monoclinic BiTa2S7 (space group P21/m) was studied in r²SCAN+rVV10, where its formation energy equals -0.8 eV per atom.

trigonal Ca3Ga3As4 (space group P-3m1) was studied in DFT-r2SCAN, where its average volume per atom equals 23 Å³/atom.

tetragonal Co3MnSe4 (space group P-42m) was studied in r²SCAN+rVV10, where its formation energy equals -0.3 eV per atom.

Within DFT-r2SCAN, MgPtF5 (space group P1) is found to have a compression modulus of 19 GPa.

Experiment gives Ni2P (P-62m) a volume of 11.17 Å³/atom (diffraction). Within DFT-r2SCAN, transjordanite (Ni2P) is found to have an average volume per atom of 11 Å³/atom.

orthorhombic BiGaO2(CO3) (space group Pbcm) was studied in r²SCAN+rVV10, where its theoretical density equals 6.26 g/cm³, its energy above the convex hull of competing phases equals 103 meV atom⁻¹ and its E_coh equals 5.02 eV per atom.

AlHTe (space group I212121) was studied in r²SCAN+rVV10, where its formation energy equals -0.2 eV per atom.

monoclinic Na3TbHfO5 (space group C2/m) was studied in DFT-r2SCAN, where its average volume per atom equals 13 Å³/atom.